triclinic F1 Se2 (P1) | rVV10 | Voigt–Reuss–Hill shear modulus 9.20 GPa | polycrystalline Young's modulus (Hill) 24.08 GPa | Poisson's ratio (Voigt–Reuss–Hill average) 0.308
monoclinic Co1 Ir3 Ru1(100) slab (C2/m), 9.7-Å-thick slab | PBEsol | surface energy 3.17 J/m2
Pd3Ag2Sn (Cmmm), (010) surface, 12.3 Å film | r²SCAN | surface energy 1.24 J/m2
tetragonal In1 Sc2 Zr1(100) slab (I4/mmm), 10.9-Å-thick slab | HSE06 | DOS within ~0.2 eV of E_F 1.111 states/eV per atom
PbGe2Br6 (R-3m) | r²SCANh | computed largest E_g near the Fermi energy 2.905 eV | computed HOMO-LUMO gap 2.905 eV
monoclinic Hg7 Se2 Te5 (Cm), neutral Hg monovacancy (V_Hg) (site 7 of 7), pure-element reservoirs, 42-atom supercell | MACE-MPA-0+D3(BJ) (machine-learned potential) | energy of formation 0.83 eV
triclinic Hf1 N1 Zr4(110) slab (P-1), 7.4-Å-thick slab | r²SCAN | mean nearest-neighbour (NN) spacing 2.347 Å | slab thickness d between the centres of the outermost atoms 6.483 Å | shortest interatomic distance 2.144 Å
tetragonal Al1 Hf1 Rh4 Zn2 (P4/mmm), Pt on the Rh site (Pt_Rh), 1 of 16 replaced | HSE06 | substitution energy E_sub -0.12 eV
cubic Ir1 Ni1 V6 (Pm-3), Mn on the Ir site (Mn_Ir), 1 of 4 replaced | r²SCAN | lattice parameter a 4.685 Å | doped-site bond distance d_avg, averaged over the 12 nearest neighbours 2.583 Å | per-atom volume change ΔV/V_0 -1.006 %
trigonal ordered Ba0.5Sr0.5PdGa (P-3m1), neutral Ba interstitial (Ba_i), pure-element reservoirs, 24-atom supercell | PET-OMAD-S (machine-learned potential) | energy of formation 2.00 eV
Nb8W (I4/mmm), (110) surface, 13.8 Å film | PBEsol | surface energy 2.34 J/m2
monoclinic As1 Bi1 La4 Se2 (P2/m), neutral La interstitial (La_i), 32 atoms/cell | r²SCAN+SOC | DOS within ~0.4 eV of E_F 0.472 states/eV per atom
tetragonal B2 C1 Ni2 Yb1(100) slab (I4/mmm), 5.2-Å-thick slab | r²SCAN | work function 4.02 eV
PbCd2Se3 (C2/c), (010) surface, 6.2 Å film | r²SCAN | surface energy 0.54 J/m2
rhombohedral Co1 Pd1 Rh2 Sc4(10-10) slab (R-3m), 3.9-Å-thick slab | HISS | work function 2.93 eV
orthorhombic AgCNS (Pnnm) | HISS+SOC | computed largest E_g near the Fermi energy 3.992 eV | computed HOMO-LUMO gap 3.992 eV [observed: AgCNS (C2/c): band gap = 3.4 eV (powder, nanostructure, diffuse reflectance)]
monoclinic Co3 Mn1 Ni3 Pd1 (Pm) | PET-OMat-S (machine-learned potential) | formation energy from the elements 0.02 eV atom⁻¹
orthorhombic Mo1 O8 Sr4 V1 (Cmmm), neutral Sr monovacancy (v_Sr) (site 2 of 2), 28 atoms/cell | optPBE-vdW | DOS within ~0.4 eV of E_F 0.326 states/eV per atom | maximum spin magnetic moment on a single atom 0.833 μ_B
rhombohedral Al2 C1 N1 O1 Sc1 (R-3m) | HSE06 | computed largest E_g near the Fermi energy 1.103 eV | computed HOMO-LUMO gap 1.103 eV
γ-Nb4N3 | r²SCAN | DOS within ~0.4 eV of E_F 0.373 states/eV per atom
orthorhombic Cd1 Se1 Te2 Zn2 (C222), neutral Li in an interstitial position (Li_i), pure-element reservoirs, 24-atom supercell | PBEsol | energy of formation -0.33 eV
monoclinic Al8 Mo3 (C2/m), Ag on the Al site (Ag_Al) (site 4 of 4), 1 of 24 replaced | optB88-vdW | DOS within ~0.4 eV of E_F 0.331 states/eV per atom
TiMoN (I41md), (110) surface, 4.4 Å film | MACE-MPA-0 (machine-learned potential) | surface energy 2.36 J/m2
rock-salt TmS(001) slab, 5.5-Å-thick slab | PBEsol+SOC | surface energy 0.73 J/m2
monoclinic Pb3 Se2 Sn1 Te2(010) slab (Cm), 11.0-Å-thick slab | HISS | E_vac − E_VBM 4.89 eV
tetragonal ordered Ba0.5Sr1.5NiBiO6 (P-4m2) | PBEsol | DOS within ~0.4 eV of E_F 0.484 states/eV per atom
Cr3Si-type Nb3Al, Mg on the Nb site (Mg_Nb), 1 of 24 replaced | PBEsol | substitution energy E_sub 0.50 eV
SrNiF4, (010) film, about 7 Å thick (on the ordered crystal's own axes), with Cl for the outermost F | vdW-DF-cx | electron affinity 5.80 eV
monoclinic Cu2 Mn1 Rb2 Te4(110) slab (C2/m), 7.6-Å-thick slab | r²SCAN | magnetic moment per atom 0.33 μB per atom
orthorhombic C4 Lu1 Mn4 Sc1 (F222) | r²SCAN+rVV10 (remark: doubtful: the cell and its end members may not have kept one structure) | mixing energy relative to ScMn2C2 and LuMn2C2 in the Fddd structure 2.362 meV atom⁻¹
tetragonal Ni9 Sb2 Zn1 (P4/mmm) | N12 | DOS within ~0.4 eV of E_F 0.862 states/eV per atom | spin polarization around the Fermi energy -4.53 % | maximum spin magnetic moment on a single atom 0.123 μ_B
orthorhombic Au1 Ta5 (Cmmm) | PET-MAD-S 1.6 (machine-learned potential) | formation energy from the elements -0.05 eV atom⁻¹